CdIn4Sb4S (Cm), Ge substituting for Sb (site 4 of 4), 1 in 12
functional: r²SCAN
lattice parameter a: 7.851 Å
b: 4.535 Å
mean distance between the dopant and its 4 nearest neighbours: 2.616 Å
per-atom volume change ΔV/V_0: -1.398 %

Fe2Co3Ni3 (P-1)
functional: GGA-PBEsol
lattice parameter a: 2.451 Å
b: 4.283 Å
unit-cell parameter c: 8.179 Å

InScTl2Se4 (No. 10)
functional: r²SCAN
lattice parameter a: 6.982 Å
b: 3.994 Å
unit-cell parameter c: 8.067 Å
calculated density: 6.830 g cm⁻³
mean nearest-neighbour distance: 2.887 Å
average distance d_avg from In to the 6 nearest atoms: 2.782 Å

Tl2GeF6 (No. 225)
functional: r²SCAN
lattice parameter a: 8.498 Å

AgNbSe3 (Cmcm)
functional: r²SCAN
lattice parameter a: 3.546 Å
b: 14.70 Å
unit-cell parameter c: 8.226 Å
calculated density: 6.783 g cm⁻³
mean nearest-neighbour distance: 2.621 Å
shortest nearest-neighbor distance: 2.535 Å

CaNi3CuB (No. 191), Mn dopant on a Cu site, 1 out of 6
functional: r²SCAN
lattice parameter a: 5.072 Å
unit-cell parameter c: 6.783 Å
mean distance between the dopant and its 6 nearest neighbours: 2.520 Å
per-atom volume change ΔV/V_0: 0.892 %

Ca2GeS4 (Ama2), Si substituting for Ge, 1 in 4
functional: r²SCAN
lattice parameter a: 9.526 Å
b: 9.902 Å
unit-cell parameter c: 6.866 Å
mean distance between the dopant and its 4 nearest neighbours: 2.134 Å
per-atom volume change ΔV/V_0: -0.583 %

In3N2P (No. 36)
functional: GGA-PBEsol
lattice parameter a: 3.726 Å
b: 19.55 Å
unit-cell parameter c: 6.044 Å

In3GaP4 (No. 121)
functional: r²SCAN
lattice parameter a: 5.794 Å
unit-cell parameter c: 11.57 Å

CrAsSe (No. 29)
functional: GGA-PBEsol
lattice parameter a: 6.019 Å
b: 6.041 Å
unit-cell parameter c: 6.013 Å

KTl2TaSe4 (No. 121)
functional: r²SCAN
lattice parameter a: 7.962 Å
unit-cell parameter c: 8.063 Å

PdNi7 (No. 123), Au dopant on a Pd site, dopant: Au, 11.1%
functional: GGA-PBEsol
lattice parameter a: 2.521 Å
unit-cell parameter c: 13.86 Å
mean distance between the dopant and its 12 nearest neighbours: 2.608 Å
per-atom volume change ΔV/V_0: 0.342 %

Hg2Zn5Te7 (No. 119), Bi dopant on a Zn site (site 1 of 3), 1 out of 10
functional: r²SCAN
lattice parameter a: 4.454 Å
unit-cell parameter c: 44.90 Å
mean distance between the dopant and its 4 nearest neighbours: 3.037 Å
per-atom volume change ΔV/V_0: 4.516 %

Ti3Fe8Al (No. 160)
functional: GGA-PBEsol
remark: doubtful
lattice parameter a: 4.683 Å
unit-cell parameter c: 22.95 Å

tetragonal SiS2 (No. 122), Se dopant on a Si site, 1 out of 8
functional: r²SCAN
lattice parameter a: 5.623 Å
unit-cell parameter c: 8.756 Å
mean distance between the dopant and its 4 nearest neighbours: 2.411 Å
per-atom volume change ΔV/V_0: 3.194 %

Cs2NaAsBr6 (No. 225)
functional: GGA-PBEsol
lattice parameter a: 11.00 Å

HfTi3C2 (No. 164), Mn dopant on a Hf site, dopant: Mn, 16.7%
functional: GGA-PBEsol
lattice parameter a: 6.137 Å
unit-cell parameter c: 4.956 Å
mean distance between the dopant and its 3 nearest neighbours: 1.961 Å
per-atom volume change ΔV/V_0: -2.145 %

La5InAl4 (P4/mmm), Tl substituting for Al (site 2 of 2), 1 in 16
functional: r²SCAN
lattice parameter a: 3.837 Å
unit-cell parameter c: 19.41 Å
mean distance between the dopant and its 8 nearest neighbours: 3.375 Å
per-atom volume change ΔV/V_0: 0.737 %

Ba3Cu3Si2 (R-3m)
functional: r²SCAN
lattice parameter a: 5.809 Å
unit-cell parameter c: 20.35 Å

Sn4S3Se2Te3 (No. 8), Fe dopant on a Sn site (next to 3 S, 2 Se and 1 Te), 1 out of 8
functional: r²SCAN
lattice parameter a: 12.94 Å
b: 8.210 Å
unit-cell parameter c: 7.406 Å
mean distance between the dopant and its 6 nearest neighbours: 2.425 Å
per-atom volume change ΔV/V_0: -2.629 %

ScAl3N4 (No. 156)
functional: r²SCAN
lattice parameter a: 3.195 Å
unit-cell parameter c: 20.57 Å

In3Ga5Se6S2 (P3m1)
functional: r2SCAN+D3(BJ)
lattice parameter a: 3.806 Å
unit-cell parameter c: 32.60 Å

MgZn7S4Se4 (No. 8)
functional: r²SCAN
lattice parameter a: 14.54 Å
b: 3.933 Å
unit-cell parameter c: 13.61 Å

Cu2ZnSnS4 (No. 82), Hf dopant on a Zn site, 1 out of 5
functional: r²SCAN
lattice parameter a: 5.434 Å
unit-cell parameter c: 11.00 Å
mean distance between the dopant and its 4 nearest neighbours: 2.407 Å
per-atom volume change ΔV/V_0: 2.371 %

WMo2VTe8 (No. 25), I dopant on a Te site (site 3 of 4), 1 out of 16
functional: rVV10
lattice parameter a: 3.608 Å
b: 14.10 Å
unit-cell parameter c: 6.268 Å
mean distance between the dopant and its 3 nearest neighbours: 2.786 Å
per-atom volume change ΔV/V_0: 0.146 %

Mo3S3Se2Te (No. 156)
functional: r2SCAN+D3(BJ)
lattice parameter a: 3.272 Å
unit-cell parameter c: 19.26 Å

HfTi7C2N2 (Pmm2), O substituting for N (next to 2 Hf and 4 Ti), 1 in 6
functional: r²SCAN
lattice parameter a: 3.105 Å
b: 7.034 Å
unit-cell parameter c: 7.183 Å
mean distance between the dopant and its 6 nearest neighbours: 2.143 Å
per-atom volume change ΔV/V_0: -0.080 %

La2Ni3MnGe4 (No. 115), Al dopant on a Ge site (site 1 of 3), 1 out of 16
functional: r²SCAN
lattice parameter a: 4.184 Å
unit-cell parameter c: 10.11 Å
mean distance between the dopant and its 4 nearest neighbours: 2.442 Å
per-atom volume change ΔV/V_0: 0.045 %

In2AlAs3 (No. 4), Pb dopant on an Al site, 1 out of 4
functional: r²SCAN
lattice parameter a: 4.273 Å
b: 6.964 Å
unit-cell parameter c: 11.24 Å
mean distance between the dopant and its 4 nearest neighbours: 2.767 Å
per-atom volume change ΔV/V_0: 3.659 %

K2BeO2 (No. 14)
functional: GGA-PBEsol
lattice parameter a: 7.034 Å
b: 5.734 Å
unit-cell parameter c: 10.46 Å
observed: a = 7.09 Å (X-ray diffraction, on the paper's own axes)

La2VIr4Si3 (No. 115)
functional: r²SCAN
lattice parameter a: 4.167 Å
unit-cell parameter c: 10.21 Å

Zr2TiSnS8 (P2/m), As substituting for S (site 2 of 4), 1 in 16
functional: r2SCAN+D3(BJ)
lattice parameter a: 6.311 Å
b: 3.602 Å
unit-cell parameter c: 11.50 Å
mean distance between the dopant and its 3 nearest neighbours: 2.698 Å
per-atom volume change ΔV/V_0: -0.933 %